When unstrained InSb (zincblende, F-43m) is measured, the highest zone-centre phonon is 179.6 cm⁻¹ (300 K, polarized micro-Raman). According to PET-OMat-S (machine-learned potential), wurtzite InSb in P63mc (+2% biaxial strain in the (11-20) plane) (remark: without LO-TO splitting) has a highest phonon wavenumber at q = 0 (without LO–TO splitting) of 158 cm-1. In experiments on ZnCr2O4 (cubic spinel, Fd-3m), the highest zone-centre phonon is 688 cm⁻¹ (single crystal, 300 K, Raman scattering). According to rigid-ion Morse (force field), ZnCr₂O₄ (zinc chromite) in I4₁/amd (remark: doubtful; without LO-TO splitting) has a highest phonon wavenumber at q = 0 (without LO–TO splitting) of 846 cm-1. Experimentally, unstrained SrLaGaO4 (alloy, I4/mmm) has a highest zone-centre phonon of 663.2 cm⁻¹ (300 K, infrared reflectance fit). According to PBEsol, SrLaGaO₄ (strontium lanthanum gallate) in I4mm (constrained to the SrLaAlO₄ lattice) (remark: without LO-TO splitting) has a highest phonon wavenumber at q = 0 (without LO–TO splitting) of 730 cm-1. At the PET-OMat-S (machine-learned potential) level, Ni7Sn4 in P-6m2 (remark: without LO-TO splitting) shows a highest phonon wavenumber at q = 0 (without LO–TO splitting) of 263 cm-1. At the PET-MAD-S 1.6 (machine-learned potential) level, Si5C3Ge2 in Imm2 (remark: without LO-TO splitting) shows a highest phonon wavenumber at q = 0 (without LO–TO splitting) of 816 cm-1. At the AM05 level, BaPbAsI in Pmm2 (remark: doubtful: it relaxed to a cell whose proportions differ from the given one's by over 8%; without LO-TO splitting) shows a highest phonon wavenumber at q = 0 (without LO–TO splitting) of 170 cm-1. Experimentally, YNbO4 (M fergusonite (monoclinic), C2/c) has a highest zone-centre phonon of 815 cm⁻¹ (powder, Raman-active modes only, Raman spectroscopy). According to SevenNet-l3i5 (machine-learned potential), YNbO₄ (yttrium niobate) in P2₁ (remark: without LO-TO splitting) has a highest phonon wavenumber at q = 0 (without LO–TO splitting) of 726 cm-1. According to MACE-MPA-0 (machine-learned potential), NiRhCuAl in F-43m (remark: without LO-TO splitting) has a highest phonon wavenumber at q = 0 (without LO–TO splitting) of 270 cm-1. According to SevenNet-l3i5+D3(BJ) (machine-learned potential), InAl₃O₆ in Cm (remark: without LO-TO splitting) has a highest phonon wavenumber at q = 0 (without LO–TO splitting) of 797 cm-1. According to PET-OMAD-S (machine-learned potential), Ga4P3Sb in R3m (on the lattice of In4P3Sb) (remark: without LO-TO splitting) has a highest phonon wavenumber at q = 0 (without LO–TO splitting) of 281 cm-1. At the SevenNet-0 (machine-learned potential) level, RuNiGe2 in P4/mmm (+3% biaxial strain in the (001) plane, other dimensions held) (remark: without LO-TO splitting) shows a highest phonon wavenumber at q = 0 (without LO–TO splitting) of 174 cm-1. At the PBEsol level, Pb₂NCl in P-4m2 (remark: without LO-TO splitting) shows a highest phonon wavenumber at q = 0 (without LO–TO splitting) of 387 cm-1. In experiments on unstrained SrS (Fm-3m), the zone-centre TO phonon is 185 cm⁻¹. At the PBEsol+D3(BJ) level, rock-salt SrS in Fm-3m (+2% uniaxial strain along [001]) (remark: without LO-TO splitting) shows a highest phonon wavenumber at q = 0 (without LO–TO splitting) of 205 cm-1. At the PBE level, NaBiSn₂O₆ in P4mm (constrained to the NaBiTi₂O₆ lattice) (remark: without LO-TO splitting) shows a highest phonon wavenumber at q = 0 (without LO–TO splitting) of 831 cm-1. According to PET-OMat-S (machine-learned potential), TiMoAlC in P-3m1 (remark: without LO-TO splitting) has a highest phonon wavenumber at q = 0 (without LO–TO splitting) of 655 cm-1. At the PBE level, a nanosheet of MoTe₂ (molybdenum ditelluride) (remark: without LO-TO splitting) shows a highest phonon wavenumber at q = 0 (without LO–TO splitting) of 284 cm-1. According to PET-OMat-S (machine-learned potential), AlIn₃P₄ in P-43m (remark: without LO-TO splitting) has a highest phonon wavenumber at q = 0 (without LO–TO splitting) of 380 cm-1. According to PBEsol, Sc₂AlN₃ in P-3m1 (at a pressure of 3 GPa) (remark: without LO-TO splitting) has a highest phonon wavenumber at q = 0 (without LO–TO splitting) of 708 cm-1. According to GFN1-xTB (tight binding), SnSi₃ in P3m1 (remark: without LO-TO splitting) has a highest phonon wavenumber at q = 0 (without LO–TO splitting) of 448 cm-1. At the PBEsol level, Sc₃NbN₄ in Pm-3m (remark: without LO-TO splitting) shows a highest phonon wavenumber at q = 0 (without LO–TO splitting) of 537 cm-1. As measured, Te (P3121) has a highest zone-centre phonon of 140 cm⁻¹ (trigonal, 300 K, Raman scattering). According to r2SCAN+D4, trigonal Te in P3121 (remark: without LO-TO splitting) has a highest phonon wavenumber at q = 0 (without LO–TO splitting) of 139 cm-1. According to PET-MAD-S 1.6 (machine-learned potential), SiSn in P63mc (+2% uniaxial strain along [1-100], other dimensions held) (remark: without LO-TO splitting) has a highest phonon wavenumber at q = 0 (without LO–TO splitting) of 334 cm-1. According to PET-OMAD-S (machine-learned potential), HgZnSSe in R3m (remark: without LO-TO splitting) has a highest phonon wavenumber at q = 0 (without LO–TO splitting) of 270 cm-1. At the PET-OMat-S+D3(BJ) (machine-learned potential) level, Al₈Te₂Se₃S₃ in P3m1 (constrained to the Ga₈Te₂Se₃S₃ lattice) (remark: without LO-TO splitting) shows a highest phonon wavenumber at q = 0 (without LO–TO splitting) of 455 cm-1. At the PBE level, a sheet of Bi2Te2S (+2.4% uniaxial strain along a shortest lattice vector) (remark: without LO-TO splitting) shows a highest phonon wavenumber at q = 0 (without LO–TO splitting) of 214 cm-1. At the PBEsol level, InGaAs₂ in P3m1 (biaxially strained by +1.5% in the (11-20) plane, cell otherwise fixed) (remark: without LO-TO splitting) shows a highest phonon wavenumber at q = 0 (without LO–TO splitting) of 233 cm-1. According to PET-OMat-S (machine-learned potential), Na₃Li₂Cl₅ in C2/m (remark: without LO-TO splitting) has a highest phonon wavenumber at q = 0 (without LO–TO splitting) of 265 cm-1. At the PET-OMat-S (machine-learned potential) level, In₃GaAs₄ in R3m (remark: without LO-TO splitting) shows a highest phonon wavenumber at q = 0 (without LO–TO splitting) of 234 cm-1. At the MACE-MPA-0 (machine-learned potential) level, TiSiC2 in P3m1 (remark: without LO-TO splitting) shows a highest phonon wavenumber at q = 0 (without LO–TO splitting) of 682 cm-1. According to GFN1-xTB (tight binding), In₆P₃As₂Sb in P-4m2 (remark: without LO-TO splitting) has a highest phonon wavenumber at q = 0 (without LO–TO splitting) of 338 cm-1. According to PET-OMat-S (machine-learned potential), CdHgSSe in P3m1 (+0.75% strain applied along the [11-20] axis) (remark: without LO-TO splitting) has a highest phonon wavenumber at q = 0 (without LO–TO splitting) of 230 cm-1. At the PBE level, CsCl-type ZrRu (under biaxial strain of +1.2% in the (001) plane) (remark: without LO-TO splitting) shows a highest phonon wavenumber at q = 0 (without LO–TO splitting) of 178 cm-1.